With PBEsol, we obtain for monoclinic TiGe<sub>2</sub>O<sub>6</sub> in C2, no. 5 a volume of 15.2 Å³ per atom.
Calculations on orthorhombic In<sub>3</sub>Ga<sub>5</sub>As<sub>8</sub> in Amm2, no. 38 with PET-OMAD-S (machine-learned potential) yield a volume of 24.7 Å³ per atom.
With PBE, we obtain for monoclinic InP<sub>3</sub>O<sub>9</sub> in Cc, no. 9 a volume of 13.9 Å³ per atom. Measurements on it find a volume of 13.12 Å³/atom (diffraction).
Calculations on CaAl2Si2-type BaCd<sub>2</sub>As<sub>2</sub> in P-3m1, no. 164 with SevenNet-l3i5+D3(BJ) (machine-learned potential) yield a volume of 27.2 Å³ per atom.
With PBEsol, we obtain for monoclinic PtPdTe<sub>4</sub> in P2<sub>1</sub>/c, no. 14 a volume of 24.0 Å³ per atom.
Calculations on orthorhombic WMoSi<sub>4</sub> in Cmmm, no. 65 with PBE yield a volume of 13.6 Å³ per atom.
Calculations on orthorhombic AgGaBr<sub>4</sub> in Cmcm, no. 63 with PBE+D3(BJ) yield a volume of 33.2 Å³ per atom.
With PBEsol, we obtain for monoclinic Sc<sub>4</sub>InGa<sub>3</sub>N<sub>8</sub> in P2/m, no. 10 a volume of 10.9 Å³ per atom.